With mBEEF, we obtain for the Cd_Sn defect in Zr₃Nb₂Sn₃ [P6₃/mcm, No. 193] (1 in 12) (remark: doubtful: it includes the strain energy of another functional's geometry) an energy of substitution of 1.39 eV.

With TASK, we obtain for a vanadium-on-tellurium substitution (site 4 of 5) in Ga₇Te₁₀ [R32, No. 155] (1 in 20) a net spin magnetic moment per cell of 3 μ_B and a largest atomic spin magnetic moment of 2.717 μ_B.

Calculations on Sc₃Ru₂Ir [P-3m1, No. 164] with r2SCAN yield an electronic density of states near the Fermi level (within about 0.4 eV) of 0.578 states/eV per atom.

Calculations on the neutral Y_La defect in La₂YO₃ [P-3m1, No. 164] (24-atom cell, from the pure elements) with MACE-MPA-0 (machine-learned potential) yield an E_form of 0.25 eV.

With PBEsol, we obtain for the (110) surface of Mg2STe [I-42d] (8.6 Å film) an IP of 5.92 eV.

Calculations on the neutral La_Zr defect in LaZrAs [P4/nmm, No. 129] (24-atom cell, from the pure elements) with PBEsol yield an E_form of 1.00 eV.

Calculations on the (11-20) surface plane of CaPb₂Te₃ [P-3m1, No. 164] (11.3 Å film) with LDA yield an E_vac − E_CBM of 4.06 eV.

Calculations on the As_P defect (site 1 of 3) in W₂P₃ [C2/m, No. 12] (1 in 18) with PET-OMat-S (machine-learned potential) yield an energy of substitution of 0.72 eV.

With HSE06, we obtain for the (11-20) surface plane of CsZnAs [P-6m2, No. 187] (4.2 Å film) an IP of 3.16 eV.

Calculations on the neutral V_Ir defect (5-fold site) in ThIr₂Ge₂ [P4/nmm, No. 129] (40-atom cell, from the pure elements) with vdW-DF2 (remark: doubtful: it includes the strain energy of another functional's geometry) yield an E_form of 0.59 eV.

With r2SCAN, we obtain for ThZrTiO₆ [Cm, No. 8] a volume of 13.8 Å³ per atom.

With LDA, we obtain for Lu₂GeTe [I-42d, No. 122] (remark: doubtful: it includes the strain energy of another functional's geometry) an E_form of -0.43 eV/atom.

Calculations on the (11-20) surface plane of AlSnS₂ [R-3m, No. 166] (5.2 Å film) with r2SCAN yield a surface energy σ of 0.64 J/m2.

With r2SCAN, we obtain for the neutral V_Sr defect (9-fold site) in Ruddlesden-Popper Sr₃Mn₂O₇ (48-atom cell, from the pure elements) (remark: not the ground state) an E_form of 8.80 eV.

With r2SCAN, we obtain for the neutral Ge_Ru defect in YbRu₂Ge₂ [I4/mmm, No. 139] (25-atom cell) a mean outward NN displacement Δr around the defect of 0.200 Å and a largest displacement magnitude among host-lattice atoms of 0.204 Å.

With PBEsol, we obtain for the (010) surface plane of Cd₃S₂Se [Cc, No. 9] (3.6 Å film) a surface energy σ of 0.30 J/m2.

With optB86b-vdW, we obtain for the Y_Ca defect in CaAg₂ [Imma, No. 74] (1 in 8) an electronic density of states near the Fermi level (within about 0.4 eV) of 0.457 states/eV per atom.

With HSEsol, we obtain for the Ge_Cu defect in Cu₂Al₃ [P-3m1, No. 164] (1 in 12) an electronic density of states near the Fermi level (within about 0.4 eV) of 0.218 states/eV per atom.

Measurements on SrCaSi (Pnma) find a volume of 30.63 Å³/atom (diffraction). With PBEsol, we obtain for SrCaSi [P-62m, No. 189] a volume of 29.4 Å³ per atom.

Calculations on a neutral Ru vacancy in RuCu2Al3 [P4/mmm] (24-atom cell, from the pure elements) with optB88-vdW (remark: doubtful: it includes the strain energy of another functional's geometry) yield an E_form of 1.66 eV.

With PBEsol, we obtain for the (100) surface plane of CrB-type MnB (7.3 Å film) a vacuum work function of 4.60 eV.

With BLYP, we obtain for the S_Se defect (3-fold site) in Pt₄CuSe₈ [R-3m, No. 166] (1 in 16) (remark: doubtful: it includes the strain energy of another functional's geometry) an energy of substitution of -0.03 eV.

Calculations on the (11-20) surface plane of KCuTe [P6₃/mmc, No. 194] (11.0 Å film) with HSE12s yield an E_vac − E_CBM of 2.33 eV.

Calculations on PdNiSn2 [P-3m1] with MACE-MPA-0 (machine-learned potential) yield a C44 of 56.36 GPa, a Poisson's ratio (Hill) of 0.332, a polycrystalline longitudinal sound velocity of 4.010 km s⁻¹, a transverse elastic wave velocity in the polycrystal of 2.010 km s⁻¹ and a Debye temperature (elastic) of 250.5 K.

With r2SCAN+rVV10, we obtain for the (11-20) surface plane of CoCuSnBi [P3m1, No. 156] (8.1 Å film) a vacuum work function of 4.54 eV.

With r2SCAN, we obtain for Ga₄Al₃Sb₇ [P1, No. 1] a cell length a of 6.153 Å, a lattice parameter b of 7.536 Å and a c lattice constant of 9.728 Å.

With PBEsol, we obtain for the (100) surface plane of ordered K₀.₂Na₀.₈I [Immm, No. 71] (4.6 Å film) an IP of 5.73 eV.

Calculations on the neutral Si_C defect (site 3 of 3) in SiC [Imm2, No. 44] (30-atom cell) with r2SCAN+rVV10 yield an electronic density of states near the Fermi level (within about 0.4 eV) of 0.128 states/eV per atom.

Calculations on the (110) surface plane of NbNiSn [F-43m, No. 216] (8.4 Å film) with LDA yield a surface energy σ of 1.82 J/m2.

Calculations on ordered Mg₂Hf₀.₂₅Zr₀.₇₅Pb [I4/mmm, No. 139] with HSE06 yield an electronic density of states near the Fermi level (within about 0.4 eV) of 0.383 states/eV per atom and a mixing energy relative to Mg₂HfPb and Mg₂ZrPb in the P4/mmm structure of -0.693 meV atom⁻¹.

Calculations on the (100) surface plane of MnIr₂Ni₆ [P-1, No. 2] (8.6 Å film) with PET-OMat-S (machine-learned potential) (remark: not the ground state) yield a surface energy σ of 2.74 J/m2.

With r2SCAN+rVV10, we obtain for the Mo_Ag defect in AgC₂N₃ [Pnma, No. 62] (1 in 8) a net spin magnetic moment per cell of 5 μ_B.